CFN [I4mm], at 2 GPa by HSE06+D3 => calculated minimum direct band gap 8.025 eV, optical transition energy (median) 11.26 eV
Be2KBO3F2 [R32], started as C2 by HSE06 => calculated minimum direct band gap 8.201 eV [experiment: optical gap 8.43 eV (UV absorption edge)]
C18H8N4O2 [C2/m] by HSE06+D3(BJ) => calculated minimum direct band gap 2.816 eV
IF5 (iodine(V) fluoride) [Cmc21], at 2 GPa by CAM-B3LYP => calculated minimum direct band gap 9.444 eV
TiPbZnMgO6 [R3] by B1WC => calculated minimum direct band gap 3.314 eV
tetragonal barium titanium oxide [P4mm] by DD-RSH-CAM => calculated minimum direct band gap 4.869 eV [experiment: smallest direct gap 3.05 eV (tetragonal, single crystal, 298 K, from k^2 extrapolation, optical absorption edge)]
C2H8ClN5O [P-1], at 6 GPa by HSE06+D3 => calculated minimum direct band gap 5.691 eV
double perovskite barium magnesium tungstate [Fm-3m] by RS-DDH => calculated minimum direct band gap 4.837 eV
B1 cadmium(II) sulfide, +1.2% biaxial strain in the (111) plane by revM11 => calculated minimum direct band gap 7.515 eV [experiment: unstrained CdS (P63mc): band gap 2.4 eV (295 K)]
Sc4ZnAs4S [R3m], -1.5% uniaxial strain along [11-20], other dimensions held by HSE06 => calculated minimum direct band gap 1.897 eV
Zn3MgS4 [Cmmm] by PBE0 => calculated minimum direct band gap 1.531 eV, optical transition energy (median) 7.210 eV [experiment: Zn0.75Mg0.25S (alloy, P63mc): band gap 3.95 eV (film, 300 K, optical transmission)]
Sn2ZnBeAs4 [I-4] by HSE12s => calculated minimum direct band gap 1.219 eV
Al3In2PAs4 [Imm2], +2% biaxial strain in the (001) plane by GW (G₀W₀@HSE06) => calculated minimum direct band gap 1.974 eV
C4H6N2Se3 [P21/c], on the lattice of C4H6N2S3 by HSE06+D3 => calculated minimum direct band gap 3.155 eV, directionally averaged hole effective mass (harmonic mean) 2.802 mₑ
C4H11NO2S [Pmn21], +1.12% shear strain between [100] and [001] by HISS => calculated minimum direct band gap 8.885 eV, directionally averaged hole effective mass (harmonic mean) 1.447 mₑ
BiScNa2Se2S2 [P2/m], +0.5% biaxial strain in the (001) plane by HSE06 => calculated minimum direct band gap 2.694 eV, optical transition energy (median) 5.261 eV, energy difference ΔE with respect to the unstrained lattice 0.263 meV per atom, mean in-plane stress σ∥ (positive = tensile) 0.548 GPa
GaAl3P4S12Se4 [P1], +1% biaxial strain in the (001) plane, other dimensions held by GLLB-SC => calculated minimum direct band gap 3.841 eV
C8H7BrSe2 [P-1] by r2SCAN+D3(BJ)-ATM => calculated minimum direct band gap 0.970 eV
SnPbSeTe [P63mc] by HSE06 => calculated minimum direct band gap 1.196 eV, directionally averaged hole effective mass (harmonic mean) 0.366 mₑ
SnAg4GeSe2Te4 [Cm] by r2SCAN (remark: doubtful: the gap is so narrow that the bands may be crossed or inverted) => calculated minimum direct band gap 0.224 eV
BiBa2Cl [R-3m] by GW (G₀W₀@r2SCAN) => calculated minimum direct band gap 1.915 eV
beta-trilithium nitride [P63/mmc], +4.5% shear strain between [11-20] and [1-100] by RS-DDH => calculated minimum direct band gap 3.618 eV
La2YbO4I [P4/mmm], +2% biaxial strain in the (001) plane by HSE06 (remark: 4f levels left out) => calculated minimum direct band gap 3.936 eV, energy difference ΔE with respect to the unstrained lattice 9.462 meV per atom, mean in-plane stress σ∥ (positive = tensile) 3.830 GPa
hollandite titanium(IV) oxide [I4/m] by HSE06 => calculated minimum direct band gap 4.195 eV [experiment: TiO2 (anatase, I41/amd): smallest direct gap 3.5 eV]
Hf2Zr2SSe7 [P3m1], -1.5% biaxial strain in the (0001) plane by PBEsol0 => calculated minimum direct band gap 2.468 eV
CsIn3 [I-4m2] by PBEsol (remark: doubtful: the gap is so narrow that the bands may be crossed or inverted) => calculated minimum direct band gap 0.234 eV
monoclinic gallium sesquiselenide, +1% uniaxial strain along [001] by HSE06 => calculated minimum direct band gap 2.114 eV [experiment: unstrained Ga2Se3 (β, Cc): band gap 1.98 eV (300 K, electrical)]
2H-copper(I) aluminate, +2.25% shear strain between [1-100] and [0001] by MN12-SX => calculated minimum direct band gap 4.048 eV
Ga2SnTe [I-42d], +3% uniaxial strain along [100], other dimensions held by HSE06 => calculated minimum direct band gap 0.354 eV
C14H14B2N2O12Pt [P-1], at 6 GPa by DSH => calculated minimum direct band gap 4.408 eV
KLiWO4 (potassium lithium tungstate) [I-4] by HSE06 => calculated minimum direct band gap 6.437 eV
TiZrSe2H2Br2 [R3m] by HSE06+D3 => calculated minimum direct band gap 2.098 eV